Calculated properties

Task: estimate the LDA result for full-Heusler MnCo2Ga.
Answer: net magnetic moment μ 1.0 Bohr magnetons per atom
Measurements on it find a saturation moment per atom of 0.975 μB (L2_1 full Heusler, single crystal, 50 K, vibrating sample magnetometry).

Q: What does LDA give for Ni12CdAl3 in No. 123?
A: The net magnetic moment μ is 0.1 Bohr magnetons per atom.

Task: estimate the TPSS result for PdCrO2 in No. 12 (+2% biaxial strain in the (001) plane).
Answer: net magnetic moment μ 0.0 Bohr magnetons per atom

Task: estimate the PBE result for TiVO4 in No. 119 (+2% biaxial strain in the (110) plane).
Answer: net magnetic moment μ 0.2 Bohr magnetons per atom